Compound & Symmetry & Case & Theory & Result & expt. \\
\hline
cubic krypton & Fm$\bar{3}$m, cubic & at a pressure of 4 GPa & HSE06+D3 & elastic constant C44 11.79 GPa; Poisson's ratio (Hill average) 0.337 & - \\
wurtzite mercury telluride & P6$_3$mc, hexagonal & - & PET-MAD-S 1.6 (machine-learned potential) & elastic constant C44 11.24 GPa; Poisson's ratio (Hill average) 0.342; longitudinal speed of sound in a polycrystal 2.749 km/s; transverse speed of sound in a polycrystal 1.348 km/s; elastic Debye temperature 137.1 K & HgTe (F-43m): Poisson's ratio 0.344 (isotropic average of measured elastic constants), longitudinal speed of sound 2.76 km/s (298 K); HgTe (zinc blende, F-43m): Debye temperature 142 K (from elastic constants) \\
hexagonal Ti$_4$C$_2$PSe & P$\bar{6}$m2, hexagonal & - & MACE-MPA-0 (machine-learned potential) & elastic constant C44 139.1 GPa; Poisson's ratio (Hill average) 0.226; longitudinal speed of sound in a polycrystal 7.983 km/s; transverse speed of sound in a polycrystal 4.748 km/s; elastic Debye temperature 665.3 K & - \\
Cu6S3Se2Te & R3m & - & MACE-MPA-0 (machine-learned potential) & elastic constant C44 14.06 GPa; Poisson's ratio (Hill average) 0.388; longitudinal speed of sound in a polycrystal 4.051 km/s; transverse speed of sound in a polycrystal 1.731 km/s; elastic Debye temperature 214.2 K & - \\
BiNiO3 & R3m & - & CHGNet 0.3.0 (machine-learned potential) & elastic constant C44 37.71 GPa; Poisson's ratio (Hill average) 0.280; longitudinal speed of sound in a polycrystal 3.981 km/s; transverse speed of sound in a polycrystal 2.200 km/s; elastic Debye temperature 316.6 K & - \\
HfPdCu & I4mm & - & PET-OMat-S (machine-learned potential) & elastic constant C44 59.88 GPa; Poisson's ratio (Hill average) 0.329; longitudinal speed of sound in a polycrystal 4.331 km/s; transverse speed of sound in a polycrystal 2.187 km/s; elastic Debye temperature 288.9 K & - \\
HgZn3S3Te & P3m1 & - & Stillinger-Weber (force field) & elastic constant C44 26.09 GPa; Poisson's ratio (Hill average) 0.343; longitudinal speed of sound in a polycrystal 5.048 km/s; transverse speed of sound in a polycrystal 2.467 km/s; elastic Debye temperature 288.6 K & - \\
trigonal molybdenum iron gallium carbide (MoFeGaC) & P$\bar{3}$m1, trigonal & - & PET-OMat-S (machine-learned potential) & elastic constant C44 97.02 GPa; Poisson's ratio (Hill average) 0.300; longitudinal speed of sound in a polycrystal 5.814 km/s; transverse speed of sound in a polycrystal 3.108 km/s; elastic Debye temperature 450.0 K & - \\